## CaAu3B (space group No. 99)
DFT (r2SCAN) results
remark: without LO-TO splitting
highest zone-center phonon frequency: 486 cm⁻¹

## Au3In (space group No. 123)
hybrid DFT (HSE06) results
remark: without LO-TO splitting
highest zone-center phonon frequency: 149 cm⁻¹

## MgLaAg2Zn2 (space group No. 164)
DFT-PBEsol results
remark: without LO-TO splitting
highest zone-center phonon frequency: 211 cm⁻¹

## Rh5Mg (space group No. 65)
hybrid DFT (HSE06) results
remark: without LO-TO splitting
highest zone-center phonon frequency: 314 cm⁻¹

## Pd2B (space group Pnnm), +1% uniaxial strain along [001]
DFT (r2SCAN) results
remark: without LO-TO splitting
highest zone-center phonon frequency: 564 cm⁻¹

## LiRbNa2S2 (space group No. 99)
DFT-PBEsol results
remark: without LO-TO splitting
highest zone-center phonon frequency: 353 cm⁻¹

## CIN (space group No. 160), under 1 GPa pressure
HSE06+D3 results
remark: without LO-TO splitting
highest zone-center phonon frequency: 2310 cm⁻¹
experiment: CIN (R3m) at ambient pressure: highest zone-centre phonon 2172 cm⁻¹ (78 K, Raman)

## Cd3PbTe4 (space group No. 25)
hybrid DFT (HSE06) results
remark: without LO-TO splitting
highest zone-center phonon frequency: 144 cm⁻¹

## LiCdP (space group No. 166)
PET-OMAD-S+D3(BJ) (machine-learned potential) results
remark: without LO-TO splitting
highest zone-center phonon frequency: 391 cm⁻¹

## tetragonal silicon(IV) sulfide (space group No. 122), biaxial ε∥ = +0.8%, (001) plane
DFT (r2SCAN) results
remark: without LO-TO splitting
highest zone-center phonon frequency: 546 cm⁻¹
experiment: unstrained SiS2 (bulk chain structure of edge-sharing tetrahedra, Ibam): highest zone-centre phonon 630 cm⁻¹ (Raman)

## SiSSe (space group No. 12), biaxial ε∥ = -1.5%, (001) plane
HSE06+D3 results
remark: without LO-TO splitting
highest zone-center phonon frequency: 597 cm⁻¹

## GaAl2P2Sb (space group Imm2)
DFT (r2SCAN) results
remark: without LO-TO splitting
highest zone-center phonon frequency: 417 cm⁻¹